| crystal | space group | case | functional | result | experiment |
|---|---|---|---|---|---|
| MnPd2Ga | Fm-3m | - | DFT-LDA | average volume per atom 14 Å3/atom | - |
| tetragonal yttrium silver fluoride YAgF₄ | No. 123 | - | DFT-LDA | enthalpy of formation -3.2 eV/atom | - |
| rhombohedral tantalum niobium boride TaNb₂B₆ | No. 166 | - | r²SCAN | density ρ 8.664 g/cm^3; mean nearest-neighbour (NN) spacing 2.002 Å; length of lattice vector a 5.363 Å; c-axis lattice parameter 9.963 Å; ⟨d⟩ from the Ta site to its 12 NNs 2.439 Å | - |
| monoclinic SnGe₃S₄ | No. 6 | same cell size and shape as SnGe₃Se₄ | N12-SX | calculated bandgap 2.0 eV | Ge0.75Sn0.25S (Pnma): band gap = 1.4 eV (nanostructure, diffuse reflectance) |